| Formula | Space group | Case | Method | Result | experiment |
|---|---|---|---|---|---|
| Sc4Ag3Al | P4/mmm | - | DFT-r2SCAN | volume 19.8 Å³ per atom | - |
| CeIr3 | R-3m | - | DFT-r2SCAN | volume 17.8 Å³ per atom | volume 17.65 Å³/atom (diffraction) |
| Ni15InSi8O32 | Cm | - | r²SCAN+U | bulk modulus 218 GPa | - |
| Ti3PdZn2 | P4mm | - | DFT-r2SCAN | energy of formation -0.35 eV per atom | - |
| Cu2ZnSnSe3S | P1 | - | DFT-HSE06 | computed band gap 0.91 eV | Cu2ZnSn(S0.25Se0.75)4 (alloy, kesterite, I-4): optical gap 1.1 eV (film, solar cell absorber, S/(S+Se) ratio by EDS, external quantum efficiency) |
| TmTa2Fe9 | R-3m | - | DFT-r2SCAN | density 10.43 g/cm³; energy above competing phases 5 meV/atom; states at Fermi level 0.48 per eV per atom | - |
| (221)-oriented Nd2ScSi2 surface | P4/mbm | - | DFT-r2SCAN | work function 3.20 eV | - |
| stannite CuZn2InSe4 | - | - | DFT-HSE06 | complexity factor of the holes in HSE06 0.9; hole mass in HSE06, in the lightest direction 0.65 mₑ; hole mass in HSE06, in the heaviest direction 0.87 mₑ; least vertical distance from the holes' band to the next, near its edge, in HSE06 0.05 eV; assured complexity factor of the holes in HSE06 0.9; assured density-of-states mass of the holes in HSE06 0.66 mₑ | - |
| Pd5Ge2 | C2/c | - | DFT-r2SCAN | energy of formation -0.43 eV per atom | - |
| NiCuAl | Cmcm | - | DFT-r2SCAN | bulk modulus 170 GPa | - |
| Ag16GaB15Se32 | I-4 | - | r²SCANh | density 6.02 g/cm³; energy above competing phases 48 meV/atom | - |
| CuCd2GaTe4 | I-4 | (102) surface | r²SCAN+rVV10 | surface energy 0.43 J/m² | - |